1. trigonal SnSTe in P3m1, under 4 GPa: r2SCAN+rVV10 density of states within about 0.4 eV of the Fermi level 0.324 states/eV per atom
2. rock salt AgBr: r²SCAN volume 24.2 Å³/atom; vs experiment: volume 24.07 Å³/atom (diffraction)
3. beta-NaS, uniaxial [0001] strain of -0.5%: PBE+D3(BJ) volume 21.2 Å³/atom; vs experiment: unstrained NaS (R-3m): volume 26.23 Å³/atom (diffraction)
4. chalcopyrite MgSiN2, (001) in-plane biaxial strain of -1.2%: PBEsol (remark: without LO-TO splitting) highest zone-center phonon frequency 870 cm-1; vs experiment: unstrained MgSiN2 (wurtzite-derived orthorhombic, Pna21): highest zone-centre phonon 1026 cm⁻¹ (powder, Raman)
5. monoclinic CoNi2Ag3 in Cm, using the CoNi2Cu3 cell parameters: PBEsol mean distance to the nearest neighbour 2.350 Å, mean distance from the Ag site to its 14 nearest neighbours 2.587 Å
6. tetragonal RuAl2 in I4/mmm, under 10 GPa: PBE lowest optical phonon at the zone centre (negative if imaginary) 278.0 cm⁻¹
7. TaNbMo2P4 in Imm2: PBE formation energy -0.81 eV/atom
8. ZnGeTi2O6 in R3, -2% biaxial strain in the (0001) plane: PBEsol calculated smallest direct gap 1.573 eV
9. trigonal CdSiP2 in P3m1: rVV10 volume 22.5 Å³/atom
10. trigonal Mg3CdZn2Se6 in P3m1: r2SCAN+D4 mean electron effective mass 0.16 m_e
11. monoclinic ordered WSe1.75Te0.25 in Cm, +2.4% biaxial strain in (100), no Poisson relaxation: GFN1-xTB (tight binding) (remark: doubtful) mean electron effective mass 0.68 m_e
12. rhombohedral AsAlO3 in R3m, under 1.5 GPa: PW91 mean electron effective mass 0.74 m_e